crystal  space group  system  experimental value  method  remark  result
Al<sub>2</sub>PAs  P3m1  under +3.6% shear between [1-100] and [0001]  -  DFT (PBE)  -  calculated lowest direct band-gap energy E<sub>dir</sub> 1.912 eV
Ta<sub>2</sub>TiMoS<sub>8</sub>  Pmm2  (010) biaxial strain, ε = -0.5%  -  rev-vdW-DF2  -  average volume per atom 19 Å3/atom
Pb<sub>2</sub>SeTe  R-3m  -  -  DFT (PBEsol)  -  minimum optical phonon frequency ω<sub>min</sub> at the Γ point (imaginary modes negative) 47.85 1/cm
MnCoNi6  P4/mmm  -0.8% biaxial strain in the (001) plane  -  AM05  doubtful: it includes the strain energy of another functional's geometry  E<sub>strain</sub> 0.652 meV per atom
MnZrO<sub>2</sub>Br<sub>2</sub>  Pmm2  -  -  r²SCAN+rVV10  -  net spin moment 0.0 Bohr magnetons per atom
AlP  P-6m2  -  -  LDA (VWN)  doubtful: it includes the strain energy of another functional's geometry  energy relative to wurtzite 418.8 meV per atom
InN  P-6m2  started as P-6m2  -  DFT-LDA  -  energy relative to wurtzite 371.3 meV per atom
NaAgGa2S4  C2/m  at 1 GPa  -  DFT (PBEsol)  -  cell length a 14.25 Å; b 3.539 Å; unit cell dimension c 6.100 Å; density ρ 4.706 g/cm^3; mean nearest-neighbor separation 2.518 Å; average nearest-neighbor distance at the 6-coordinate Ga site 2.459 Å
half-Heusler MgCuSb  -  (001) biaxial strain, ε = -1.5%  -  AM05  -  minimum optical phonon frequency ω<sub>min</sub> at the Γ point (imaginary modes negative) 169.0 1/cm
Zr<sub>2</sub>GeSiO<sub>8</sub>  Pmmm  -  -  DFT (PBE)  -  ΔH<sub>f</sub> -2.5 eV atom⁻¹
D022 NbAl3  I4/mmm  at 6 GPa  -  DFT-LDA  -  average volume per atom 15 Å3/atom
21R-SiC  R3m  -  SiC (P3m1): volume 10.33 Å³/atom (diffraction)  r2SCAN meta-GGA  -  average volume per atom 10 Å3/atom
Mg<sub>3</sub>ZnO<sub>4</sub>  Pm-3m  pressurized to 5 GPa  -  r2SCAN meta-GGA  -  static k value 11
Ge<sub>3</sub>Si<sub>3</sub>N<sub>8</sub>  Cc  -  -  DFT (PBE)  -  hole effective mass (harmonic mean over directions) 1.452 m_0
TaTiCrC  P-3m1  -  -  WC  -  N(E) within ~0.2 eV of E<sub>F</sub> 0.926 states/eV per atom
Fe<sub>14</sub>CoNi  Cmmm  (001) biaxial strain, ε = -0.5%  -  EAM (force field)  -  average volume per atom 12 Å3/atom